Simulation summary

Q: What does DFT-PBEsol give for Ti2V2C3 (C2/m) (-0.75% biaxial strain in the (001) plane)?
A: The V/N is 10.4 Å³/atom.

Q: What does MS-PBEl give for rock-salt NbC (Fm-3m) (+1.6% biaxial strain in the (110) plane)?
A: The V/N is 11.4 Å³/atom.
As measured, unstrained NbC (Fm-3m) has a volume of 11.16 Å³/atom (diffraction).